D019 Fe3Ge in P63/mmc was studied in r²SCAN, where its largest atomic moment equals 2.67 μB, its magnetisation equals 1.81 T, its size of the spin polarisation at Fermi level equals 25 % and its lead of parallel spins over the best other order equals 66 meV per magnetic atom. In experiments on Fe3Ge (P63/mmc), the ordered moment is 2 μB (hexagonal kagome, Mn3Sn type, for Fe) and the saturation moment per atom is 1.65 μB (ε (hexagonal)).